Simulation summary

With GW (G0W0@PBE), we obtain for cubic BaZrO₃ (space group Pm3̄m) (at 1.5 GPa) a theoretical lowest direct bandgap of 4.787 eV. As measured, BaZrO3 (cubic perovskite, Pm-3m) at ambient pressure has a smallest direct gap of 4.89 eV (UV-visible transmittance).

Calculations on In₅AlAs₆ (space group Cm) (+3% uniaxial strain along [100]) with r²SCAN+D4 yield a theoretical lowest direct bandgap of 0.249 eV.

With r2SCAN, we obtain for C (space group Fd-3m) (-0.75% biaxial strain in the (111) plane) a theoretical lowest direct bandgap of 5.701 eV. Experiment gives unstrained C (diamond, Fd-3m) a smallest direct gap of 7.4 eV (single crystal, 300 K, type IIa, optical).

Calculations on BiSbSe₂Te (space group R3m) with GW (G0W0@PBE) (remark: doubtful: the gap is so narrow that the bands may be crossed or inverted) yield a theoretical lowest direct bandgap of 0.107 eV. In experiments on BiSbSe2Te (alloy, R-3m), the band gap is 0.26 eV (5 K, onset of infrared transmittance).

Calculations on TiSiO4 (space group P-6m2) with GLLB-SC yield a theoretical lowest direct bandgap of 6.317 eV.

With PBE+D3(BJ), we obtain for Zn10SSe8Te (space group Cm) (-1% biaxial strain in the (001) plane) a theoretical lowest direct bandgap of 1.081 eV.

With SCAN, we obtain for CdSc₂O₄ (space group Fd3̄m) a theoretical lowest direct bandgap of 3.213 eV.

With PBE, we obtain for TiRuO₃ (space group R3c) (+1% uniaxial strain along [0001]) a theoretical lowest direct bandgap of 0.392 eV.

Calculations on B1 AlN with GW (G0W0@PBE) yield a theoretical lowest direct bandgap of 7.176 eV. In the lab, AlN (F-43m) shows a smallest direct gap of 5.93 eV (film, spectroscopic ellipsometry).

Calculations on a sheet of GaTe (+1.2% biaxial strain in its plane) with HSE06@PBE yield a theoretical lowest direct bandgap of 2.428 eV.

Calculations on ordered W₀.₅Mo₀.₅STe (space group P3m1) (+1.6% uniaxial strain along [1-100]) with HSE06@PBE yield a theoretical lowest direct bandgap of 1.795 eV.

With HSE06@PBE, we obtain for defect chalcopyrite HgGa2Se4 (space group I-4) a theoretical lowest direct bandgap of 1.790 eV. Measurements on HgGa2Se4 (I-4) find a smallest direct gap of 1.95 eV (thiogallate, 300 K, optical).

With WC, we obtain for SrSe2 (space group I4/mmm) a theoretical lowest direct bandgap of 0.445 eV.

Calculations on ordered Zn₀.₅Cd₀.₅Te (space group P3m1) (-0.75% uniaxial strain along [11-20]) with PBE yield a theoretical lowest direct bandgap of 0.602 eV.

Calculations on BN (space group P6̄m2) (-1.5% uniaxial strain along [11-20]) with rev-vdW-DF2 yield a theoretical lowest direct bandgap of 4.452 eV. As measured, BN (hexagonal (h-BN), P63/mmc) has a smallest direct gap of 6.4 eV (film, 300 K, photocurrent spectroscopy).

Calculations on Zn2GaIn3O8 (space group R-3m) with LDA yield a theoretical lowest direct bandgap of 1.339 eV.

With PBE0@PBE, we obtain for a sheet of Ge4Te3S (+1.6% biaxial strain in its plane) a theoretical lowest direct bandgap of 2.160 eV.

With PBEsol, we obtain for zinc-blende ScN a theoretical lowest direct bandgap of 2.358 eV. As measured, ScN (rock-salt, Fm-3m) has a smallest direct gap of 2.1 eV.

Calculations on a sheet of Ga2TeSe (-1% uniaxial strain in its plane, at right angles to a shortest lattice vector) with HSE06@PBE yield a theoretical lowest direct bandgap of 1.891 eV.

Calculations on AlNO₄ (space group I4̄) with r²SCAN+D3(BJ) yield a theoretical lowest direct bandgap of 7.304 eV.

With PW91, we obtain for BaPbSn₂O₆ (space group Amm2) (+1.6% biaxial strain in the (001) plane) a theoretical lowest direct bandgap of 1.090 eV.

With LDA, we obtain for Lu₂O₃ (space group P6/mmm) a theoretical lowest direct bandgap of 1.907 eV. When Lu2O3 (Ia-3) is measured, the band gap is 5.5 eV.

Calculations on Sb₂S₃ (space group R3̄m) with HSE06@PBE yield a theoretical lowest direct bandgap of 0.555 eV. Measurements on Sb2S3 (Pnma) find a smallest direct gap of 1.72 eV (single crystal, optical absorption).

Calculations on Mg₃CTe (space group Pm3̄m) (+2.4% biaxial strain in the (001) plane, other dimensions held) with r2SCAN yield a theoretical lowest direct bandgap of 1.116 eV.